At the PBEsol+D3(BJ) level, CdCl4Na2 (space group Cmmm, no. 65) (on the lattice of Na2CdBr4) shows a static relative permittivity of 6.5.
At the GGA-PBEsol level, Co2NbTi (space group Fm-3m, no. 225) shows a total magnetic moment per atom of 0.63 μ_B/atom.
As measured, Ni3Mn (Pm-3m) has a saturation moment per atom of 1.015 μB (ordered, annealed 3 weeks at 470 C, extrapolated to infinite field and 0 K, specific magnetization). According to LDA+SOC, L12 Ni3Mn (space group Pm-3m) has a total magnetic moment per atom of 1.08 μ_B/atom.
At the SCAN level, Cl5CrK2O (space group Cm, no. 8) shows a maximum local spin moment of 1.270 Bohr magnetons.
At the HSE06+D3 level, Br2GeI (space group C2/m, no. 12) shows a minimum distance from I to its nearest neighbors of 2.493 Å and a distance from iodine to the furthest atom in its first coordination sphere of 2.493 Å.
At the GGA-PBEsol level, Ca2GeS3 (space group P-3m1, no. 164) (on the lattice of Ca2SnS3) shows an average nearest-neighbour interatomic distance of 2.838 Å and an average nearest-neighbor distance at the 6-coordinate Ge site of 2.805 Å.
According to PET-OMAD-S (machine-learned potential), MgLaAg2 (space group R-3m) has a lowest Γ-point phonon frequency excluding acoustic modes (imaginary reported as negative) of 83.59 1/cm.
At the PBEsol+DMFT level, AgCuNiTa (space group I-4m2, no. 119) (on the lattice of TaRhNiCu) shows a largest paramagnetic-state d-shell local moment at long times of 0.130 Bohr magnetons, a largest instantaneous d-electron local moment of 1.024 Bohr magnetons and a quasiparticle mass enhancement of 1.130.
At the GGA-PBEsol level, Fe2Zn3 (space group P-3m1, no. 164) shows a volume per atom of 13.9 Å^3/atom.
When Cu2Lu (Imma) is measured, the band gap is 0 eV (a metal, no gap). According to HSE, Cu2Lu (space group Fd-3m, no. 227) has a computed band gap Eg of 0.00 eV.
At the GGA-PBEsol level, SeTe3Zr4 (space group C2, no. 5) (remark: without LO-TO splitting) shows a highest Γ-point phonon frequency of 240 1/cm.
According to MACE-MPA-0 (machine-learned potential), IrNiSrZn (space group R3m, no. 160) has an elastic tensor component C44 of 13.16 GPa, a ν_VRH of 0.319, a longitudinal sound speed in the polycrystalline material of 3.674 km/s, an aggregate shear-wave velocity VS of 1.894 km/s and an elastic Debye temperature θD of 229.2 K.
According to GGA-PBEsol, BBr2CsMgO3Zn (space group R3, no. 146) has a VRH shear modulus G of 11.98 GPa, a modulus of elasticity (Hill average) of 32.17 GPa, an elastic tensor component C11 of 79.26 GPa, an elastic tensor component C12 of 32.87 GPa and an elastic tensor component C13 of 20.81 GPa.
According to HSE, InV2 (space group I4/mmm, no. 139) (-3% biaxial strain in the (001) plane, other dimensions held) (remark: without LO-TO splitting) has a highest Γ-point phonon frequency of 339 1/cm.
At the HSE level, MgZr3 (space group I4/mmm, no. 139) (-0.75% biaxial strain in the (001) plane) shows an average Fermi velocity of 2.830 10⁵ m/s, an energy difference ΔE with respect to the unstrained lattice of 1.316 meV per atom and an average of the two in-plane principal stresses (tension taken as positive) of -1.212 GPa.
At the PET-MAD-S 1.6 (machine-learned potential) level, CdLi2Sn (space group F-43m, no. 216) (remark: without LO-TO splitting) shows a highest Γ-point phonon frequency of 289 1/cm.